formula; space group; system; method; result; measured
MnNi4Al2Ge; R-3m; (01-18) surface; r2SCAN; work function 4.68 eV; -
HgSi2O5; P21/c; -; r2SCAN0; total magnetic moment per atom 0.00 μB per atom; -
Cu3Al13O26H10; R-3m; -; r2SCAN; "max. k_t² 27.4 %; maximum longitudinal piezoelectric strain coefficient 23.7 pC/N; maximum longitudinal piezoelectric constant e_33 10.93 C/m²; maximum effective transverse piezoelectric coefficient e31,f 1.43 C/m²; g_33,max 24.4 mV m/N; highest thin-film figure of merit for energy harvesting (e31,f²/ε) 18.6 GPa"; -
hexagonal Ba₃MgTe₂S₃; P-62m, No. 189; temperature: 600, bands: hse06, carriers: electrons, doping: 19; r2SCAN's bands fitted to HSE06's (with spin-orbit coupling); electronic band gap used (HSE06 hybrid functional, spin-orbit effects included) 0.64 eV; -
ReOs3B4; P-6m2; -; r2SCAN; total magnetic moment per atom 0.00 μB per atom; -
orthorhombic SrMgO₂; Pnma, No. 62; -; r2SCAN; volume per atom 13.8 Å3/atom; -
monoclinic ordered SiTe₀.₅Se₁.₅; C2, No. 5; temperature: 300; Boltzmann equation in r2SCAN+rVV10; "average lattice thermal conductivity at 300 K (r2SCAN+rVV10) 5.2 W/m·K; r2SCAN BTE phonon thermal conductivity κ_ph in the direction of poorest heat conduction at 300 K 4.50 W/m·K; κ_ph anisotropy ratio (max/min, 300 K, r2SCAN-BTE) 1.40; average frequency-normalised phonon linewidth at 300 K (Boltzmann transport, r2SCAN) 0.71 %; fractional contribution of intermode tunnelling to κ_ph at T = 300 K from the phonon Boltzmann equation in r2SCAN 0.96 %"; -
MgW2O6; P42/mnm; temperature: 300; r2SCAN; "lattice thermal conductivity along the most conductive direction at 300 K (BTE, r2SCAN) 9.87 W/m·K; average LTC at 300 K excluding isotope scattering, from r2SCAN Boltzmann transport calculations 9.48 W/m·K; proportion of heat-carrying phonon scattering due to four-phonon interactions in an r2SCAN BTE calculation at 300 K 6.1 %; phonon mean free path at 50% cumulative lattice thermal conductivity at 300 K (BTE, r2SCAN) 33.1 nm; κ_lat along the a axis at 300 K from the phonon Boltzmann equation in r2SCAN 9.87 W/m·K; κ_ph(300 K) parallel to b from the Peierls–Boltzmann equation at the r²SCAN level 9.87 W/m·K"; -
cubic Zn₃MnO₄; P-43m, No. 215; -; r2SCAN+U; "maximum local magnetic moment 4.03 μB; net magnetization 0.00 T; E(lowest non-FM order) − E(FM) -3 meV per magnetic atom"; -
monoclinic CsIr₅S₈; C2/m, No. 12; temperature: 600, bands: hse06, carriers: holes, doping: 19; AMSET without the carriers' screening of phonons (r2SCAN's bands fitted to HSE06's, with spin-orbit coupling); "p-type carrier mobility at 600 K computed with AMSET 3 cm² V⁻¹ s⁻¹; AMSET-calculated p-type mobility at 600 K along the axis with the second-highest mobility 4 cm² V⁻¹ s⁻¹; polar optical phonon (POP) fraction of intrinsic hole scattering at 600 K 97 %; inverse hole lifetime due to polar phonons in the impurity-free crystal at 600 K 180.1 per ps; hole drift mobility μ computed using AMSET at a carrier density of 10¹⁹ cm⁻³ and 600 K 3 cm² V⁻¹ s⁻¹; p-type conductivity at p = 10¹⁹ cm⁻³ and 600 K (AMSET) 5 S/cm"; -
orthorhombic Mn₁₅WO₃₂; Fmmm, No. 69; -; r2SCAN+U; volume per atom 9.5 Å3/atom; -
TbMo5ReSe2S6; P1; -; r2SCAN; density 6.68 g/cc; -
monoclinic MgSn(PO₄)₂; C2/m, No. 12; -; r2SCAN; volume per atom 11.4 Å3/atom; -
tetragonal K₂LiAgTeSe(001) surface; P4/nmm, No. 129; -; r2SCAN; γ_surf 0.16 J/m²; -
CaTi2O5; Pmmn; -; HSE06; theoretical bandgap energy 4.83 eV; -
monoclinic Sr₂HfZrSe₂S₄; P2₁/m, No. 11; -; r2SCANh; volume per atom 23.8 Å3/atom; -
CoSbTe; P213; (100) surface, no spin; r2SCAN; ionization energy 4.84 eV; -
orthorhombic ordered HgAs₁.₅P₀.₅; P2₁2₁2₁, No. 19; temperature: 300; derived from AMSET without the carriers' screening of phonons (r2SCAN's bands fitted to HSE06's, with spin-orbit coupling), and from the phonons' Boltzmann equation (r2SCAN); peak p-type ZT at 600 K with the lattice thermal conductivity scaled from 300 K 1.77; -
tetragonal Ni₈Cu; I4/mmm, No. 139; -; r2SCAN; "maximum local magnetic moment 0.77 μB; net magnetization 0.69 T; unsigned degree of spin polarisation at E_F 79 %; E(lowest non-FM order) − E(FM) 50 meV per magnetic atom"; -
cubic Ba₈Hf₃Zr₅O₂₄; Pm-3m, No. 221; -; r2SCAN, of the electrons alone, at long wavelengths; "n_max − n_min 0.000; refr. index 2.105"; -
MoS2; P63/mmc; -; PBEsol, with HSE06's band energies; "hole weighted mobility μ_w (mobility × DOS mass^(3/2)) 230 cm² V⁻¹ s⁻¹; in-plane hole mobility (basal plane) 550 cm² V⁻¹ s⁻¹"; -
monoclinic Nb₅TcNi₂B₆(100) surface; Cm, No. 8; spin-restricted; r2SCAN; γ_surf 3.13 J/m²; -
α-SnS; Pnma; -; r2SCAN+D4; volume per atom 26.2 Å3/atom; volume 24.31 Å³/atom (diffraction)
monoclinic Gd₃BiTi₄O₁₄; P2₁, No. 4; temperature: 300; Boltzmann equation in r2SCAN+U; "average frequency-normalised phonon broadening at 300 K at the r2SCAN+U level 3.0 %; relative contribution of phonon coherences to the lattice thermal conductivity at 300 K (BTE, r2SCAN+U) 28.23 %"; -